DFT results

At the HSE06+D3 level, urea phase I (CH₄N₂O) (under 3 GPa) shows an average volume per atom of 7.9 Å³ per atom. When CH4N2O (P-421m) at ambient pressure is measured, the volume is 9.07 Å³/atom (12 K, diffraction).

According to MACE-MPA-0 (machine-learned potential), gamma-Ni₂SiO₄ has an average volume per atom of 9.6 Å³ per atom. When Ni2SiO4 (Fd-3m) is measured, the volume is 9.30 Å³/atom (296 K, diffraction).

At the GGA-PBEsol level, ordered Zr₀.₅Ti₀.₅NH in #99 shows an average volume per atom of 10.3 Å³ per atom.

At the r²SCAN level, La4PTe3 in Cmmm shows an average volume per atom of 32.7 Å³ per atom.

At the BEEF-vdW level, Hf₂NbGe₂ in #127 shows an average volume per atom of 18.2 Å³ per atom.

According to r²SCAN, Mg₂In₃ in #166 has an average volume per atom of 23.8 Å³ per atom.

At the PET-MAD-S 1.6 (machine-learned potential) level, Na₆Si₂O₇ in #13 (+1% isotropic strain within the (001) plane) shows an average volume per atom of 13.0 Å³ per atom.

According to GFN1-xTB (tight binding), Pt7Pb in Fm-3m (+2% biaxial strain in the (110) plane) has an average volume per atom of 17.9 Å³ per atom.

According to CHGNet 0.3.0 (machine-learned potential), ordered Sn₀.₂Ge₀.₈Te in #8 (uniaxial strain ∥ [100]: -2%) has an average volume per atom of 28.2 Å³ per atom.

At the GFN1-xTB (tight binding) level, ordered GaSb₀.₂₅As₀.₇₅ in #36 shows an average volume per atom of 25.3 Å³ per atom.

According to LDA, 1T-HfSe₂ (uniaxial strain ∥ [11̄00]: +3%) has an average volume per atom of 23.4 Å³ per atom.

According to PET-OMAD-S (machine-learned potential), ScInS₂ in #194 (+0.5% isotropic strain within the (101̄0) plane) has an average volume per atom of 21.6 Å³ per atom.